Calculated properties

| Crystal | Symmetry | System | Functional | Remark | Result | experiment |
|---|---|---|---|---|---|---|
| B2 AuMn | Pm-3m | -1.5% biaxial strain in the (111) plane | AM05 | - | total magnetic moment per atom 0.0 μB/atom | - |
| SnSi2C3 | I-4m2 | +1.2% biaxial strain in the (001) plane | MACE-MPA-0+D3(BJ) (machine-learned potential) | - | cell volume per atom 12 Å³/atom | - |
| KFeCl4 | P21/c | no spin | r²SCAN | - | relative energy vs. the run started from ferromagnetic order 2733 meV per Fe atom | - |
| rhombohedral TiBaO3 | - | +3% biaxial strain in the (0001) plane | GGA-PBEsol | doubtful: the result may have an error that comes from the set-up or the analysis | hole eff. mass (directional harmonic avg.) 1.329 m₀ | - |
| Cd6Se5Te | Cm | +2.25% biaxial strain in the (010) plane | r²SCAN | - | calculated electronic band gap 0.6 eV | - |
| Cd2STe | P-4m2 | +1.5% biaxial strain in the (110) plane | PET-OMat-S (machine-learned potential) | - | cell volume per atom 31 Å³/atom | - |
| Ir4NiSi10 | I4/m | - | MACE-MPA-0 (machine-learned potential) | - | compression modulus 181 GPa | - |
| Zr2TiO6 | P-3m1 | - | GGA-PBE | - | formation energy from the elements -3.1 eV per atom | - |
| NbBiK4Cl12 | R-3m | - | PW91 | - | hole eff. mass (directional harmonic avg.) 2.255 m₀ | - |
| matlockite PbFCl | - | - | GGA-PBE | - | static k value 63 | - |
| ScBiO3 | Pnma | -3% uniaxial strain along [100] | GGA-PBEsol | doubtful | hole eff. mass (directional harmonic avg.) 1.843 m₀ | - |
| AlInTe2 | R-3m | - | r²SCAN | - | cell volume per atom 29 Å³/atom | - |
| CaHfO2S | P4/mmm | - | GW (G0W0@PBE) | - | calculated electronic band gap 3.6 eV | - |
| HgLiPO4 | Pnma | - | GGA-PBEsol | - | cell volume per atom 12 Å³/atom | HgLiPO4 (P-421m): volume 12.14 Å³/atom (293 K, diffraction) |
| PbSiC2 | P3m1 | - | PET-MAD-S 1.6 (machine-learned potential) | without LO-TO splitting | highest optical phonon frequency at Γ 833 cm^-1 | - |
| Li3P | Fm-3m | - | SevenNet-0 (machine-learned potential) | - | polycrystalline shear modulus in the Voigt-Reuss-Hill approximation 22.13 GPa; isotropic Young's modulus in the Voigt–Reuss–Hill (VRH) scheme 55.05 GPa; second-order elastic constant C11 40.44 GPa; second-order elastic constant C12 33.53 GPa; second-order elastic constant C44 58.25 GPa; νH 0.244 | - |